Within PBEsol, an O_N center in wurtzite gallium(III) nitride (P6_3mc, #186) (12.5% O doping, +2% biaxial strain in the (0001) plane) is found to have a unit-cell edge length a of 3.245 Å, a lattice parameter c of 5.202 Å, an average bond length at the dopant site (4 nearest neighbors) of 2.024 Å and a change in cell volume per atom of 1.286 %. Li substituting for Mg in MgHfB4 (Pmmm) (1 in 4) was studied in r2SCAN, where its unit-cell edge length a equals 3.112 Å, its cell parameter along the b axis equals 3.475 Å, its lattice parameter c equals 5.341 Å, its average bond length at the dopant site (12 nearest neighbors) equals 2.488 Å and its change in cell volume per atom equals -0.731 %. Within PBE, CsMn2P2 (I4/mmm, #139) is found to have a unit-cell edge length a of 3.817 Å and a lattice parameter c of 14.79 Å. In experiments on it, a = 4.095, c = 14.204 Å (298 K, X-ray powder diffraction). Within r2SCAN, cubic indium(III) nitride is found to have a unit-cell edge length a of 5.004 Å. Experiment gives it a = 4.98 Å (3C, 298 K). Within PBEsol, hcp copper (P6_3/mmc, #194) is found to have a unit-cell edge length a of 2.531 Å, a lattice parameter c of 4.132 Å, a density of 9.203 g/cc, an average nearest-neighbor distance of 2.531 Å and a closest atom–atom distance of 2.531 Å. In experiments on Cu (fcc, Fm-3m), the density is 8.9 g/cm³ (298 K). A Cl_O center (site 1 of 5) in In2GeSiO7 (Cm, #8) (substitution level 1/21) was studied in r2SCAN, where its unit-cell edge length a equals 6.813 Å, its cell parameter along the b axis equals 8.893 Å, its lattice parameter c equals 4.873 Å, its mean nearest-neighbor distance d_NN of the dopant site equals 2.202 Å and its change in cell volume per atom equals 4.783 %. Within rev-vdW-DF2, a Bi_S center (next to 1 Mo and 2 Nb) in NbWMo2S8 (Pmm2, #25) (substitution level 1/16) is found to have a unit-cell edge length a of 3.174 Å, a cell parameter along the b axis of 12.88 Å, a lattice parameter c of 5.537 Å, an average bond length at the dopant site (3 nearest neighbors) of 3.000 Å and a change in cell volume per atom of 4.132 %. Within PBE+D3(BJ), an As_Te center in tetradymite-type Sb2SeTe2 (substitution level 1/14) is found to have a unit-cell edge length a of 4.157 Å, a lattice parameter c of 29.30 Å, an average bond length at the dopant site (3 nearest neighbors) of 2.750 Å and a change in cell volume per atom of -1.344 %. Within PBEsol, PdNiSi4 (R-3m, #166) is found to have a unit-cell edge length a of 3.938 Å and a lattice parameter c of 19.42 Å. Within PBEsol, Sr2TiMoO6 (I4/m, #87) is found to have a unit-cell edge length a of 5.546 Å and a lattice parameter c of 7.838 Å. A Ge_Si center (8-fold site) in ZrCuSi2 (P4/nmm, #129) (substitution level 1/16) was studied in PBEsol, where its unit-cell edge length a equals 3.676 Å, its lattice parameter c equals 8.975 Å, its average bond length at the dopant site (8 nearest neighbors) equals 2.725 Å and its change in cell volume per atom equals 0.457 %. An Ag_Au center in MnAu2 (I4/mmm, #139) (substitution level 1/18) was studied in PBE, where its unit-cell edge length a equals 3.385 Å, its lattice parameter c equals 8.827 Å, its average bond length at the dopant site (10 nearest neighbors) equals 2.850 Å and its change in cell volume per atom equals -0.015 %. A Sb_Si center (next to 2 Ni, 4 Pt and 2 Si) in Pt3NiSi4 (Pm, #6) (12.5% Sb doping) was studied in PBEsol, where its unit-cell edge length a equals 5.551 Å, its cell parameter along the b axis equals 3.594 Å, its lattice parameter c equals 5.931 Å, its average bond length at the dopant site (8 nearest neighbors) equals 2.698 Å and its change in cell volume per atom equals 4.528 %. Within rev-vdW-DF2, MnFeCl4 (C2/m, #12) is found to have a unit-cell edge length a of 11.80 Å, a cell parameter along the b axis of 3.568 Å, a lattice parameter c of 6.239 Å, a density of 3.244 g/cc, an average nearest-neighbor distance of 2.479 Å and a lattice angle β of the conventional cell of 100.1 deg. Na3Cl2I (P-3m1, #164) (biaxially strained by +2.4% in the ordered crystal's own (0001) plane) was studied in PBE, where its unit-cell edge length a equals 4.328 Å and its lattice parameter c equals 10.22 Å. cubic BaTiO3 (Pm-3m) was studied in r2SCAN, where its unit-cell edge length a equals 3.994 Å, its density equals 6.078 g/cc, its average nearest-neighbor distance equals 2.162 Å and its average distance between O and its 2 nearest neighbours equals 1.997 Å. In experiments on it, a = 3.98 Å (E2_1 (perovskite type), listed as cubic, diffraction) and the density is 6.02 g/cm³ (cubic). ordered InP0.5As0.5 (P-4m2, #115) was studied in PBEsol, where its unit-cell edge length a equals 4.229 Å, its lattice parameter c equals 5.987 Å, its density equals 5.203 g/cc, its average nearest-neighbor distance equals 2.577 Å and its average distance between In and its 4 nearest neighbours equals 2.591 Å. Within PBE, a Zn_Al center (site 2 of 2) in ordered In0.25Ga0.25Al0.5Sb (P1, #1) (substitution level 1/8) is found to have a unit-cell edge length a of 4.445 Å, a cell parameter along the b axis of 7.734 Å, a lattice parameter c of 7.747 Å, an average bond length at the dopant site (4 nearest neighbors) of 2.669 Å and a change in cell volume per atom of -0.463 %. P substituting for S (next to 2 Ag, 1 As and 1 Hg) in AgHgAsS3 (Cc) (16.7% P) was studied in PBEsol, where its unit-cell edge length a equals 6.434 Å, its cell parameter along the b axis equals 11.39 Å, its lattice parameter c equals 7.725 Å, its average bond length at the dopant site (4 nearest neighbors) equals 2.412 Å and its change in cell volume per atom equals -0.922 %. Ga substituting for Ge (site 6 of 7) in SnGe7 (R3m) (1 in 28) was studied in r2SCAN, where its unit-cell edge length a equals 4.088 Å, its lattice parameter c equals 40.30 Å, its average bond length at the dopant site (4 nearest neighbors) equals 2.451 Å and its change in cell volume per atom equals -0.208 %. Within PBE, an In_Sn center in ilmenite-type zinc metastannate (substitution level 1/8) is found to have a unit-cell edge length a of 5.384 Å, a lattice parameter c of 14.28 Å, an average bond length at the dopant site (6 nearest neighbors) of 2.204 Å and a change in cell volume per atom of 0.085 %. Within PBE, an In_Mg center (site 1 of 2) in MgZn2O3 (P3m1, #156) (substitution level 1/6) is found to have a unit-cell edge length a of 3.319 Å, a lattice parameter c of 15.85 Å, an average bond length at the dopant site (4 nearest neighbors) of 2.113 Å and a change in cell volume per atom of 2.540 %. Within r2SCAN, SnGe6Si (P3m1) is found to have a unit-cell edge length a of 4.060 Å and a lattice parameter c of 13.37 Å. cubic strontium fluoride (Fm-3m, #225) was studied in r2SCAN, where its unit-cell edge length a equals 5.797 Å. Experiment gives it a = 5.8 Å (300 K).